| Formula | Symmetry | Case | Method | Remark | Result | measured |
|---|---|---|---|---|---|---|
| ZrTi2In5 | No. 139 | neutral In monovacancy (next to 6 In, 4 Ti and 2 Zr), 32-atom simulation cell, with respect to the elemental phases | r²SCAN | - | defect formation energy 1.88 eV | - |
| BeZnTe2 | No. 115 | neutral Be antisite on the Te site, 32-site supercell | GGA-PBEsol | doubtful: the moment doesn't fit the electron count, so bands are partly filled on this k-mesh | net spin moment of the cell 1.853 μB; largest spin moment on one atom 0.372 μB | - |
| La2OS2 | - | slab model of the (010) surface, thickness: approx. 8 Å, indexing: ordered cell | PBEsol+D3(BJ) | - | electron affinity 2.81 eV | - |
| Mo2CoNi | No. 139 | neutral Co antisite on the Mo site, 32-atom simulation cell, with respect to the elemental phases | r²SCAN+rVV10 | doubtful: it includes the strain energy of another functional's geometry | defect formation energy 0.49 eV | - |
| MgZnBi | No. 12 | two-dimensional (2D) nanosheet, 3 ML | r²SCAN+D3(BJ) | - | density of states within about 0.2 eV of the Fermi level 0.185 states/eV per atom | - |
| Ag8Cu(100) surface | No. 12 | slab thickness = 8.7 Å | r²SCAN | doubtful | density of states within about 0.2 eV of the Fermi level 0.294 states/eV per atom | - |
| CoCu7Al2 | No. 6 | - | GGA-PBEsol | - | mean distance from Cu to its 12 nearest neighbours 2.566 Å; mean distance from Co to its 12 nearest neighbours 2.549 Å | - |
| BaCoSO | P21/m | - | GGA-PBEsol | - | largest spin moment on one atom 1.728 μB | BaCoSO (orthorhombic, BaZnSO type, Cmcm): ordered moment 3.017 μB (single crystal, for Co, 100 K, neutron Laue diffraction refinement) |
| NiSiO3 | No. 15 | - | SOGGA11 | - | largest spin moment on one atom 1.649 μB | - |
| Rb2AlInBi2H2 | No. 6 | - | HSE06 | - | calculated band gap 0.68 eV | - |
| Mg4Pb8Se11I | No. 164 | - | r²SCAN | - | lattice constant a 8.351 Å; lattice constant c 10.76 Å | - |
| Ti5MoC4Si2 | No. 156 | neutral Si monovacancy (next to 6 Ti), 48-site supercell | GGA-PBEsol | - | density of states within about 0.4 eV of the Fermi level 0.390 states/eV per atom | - |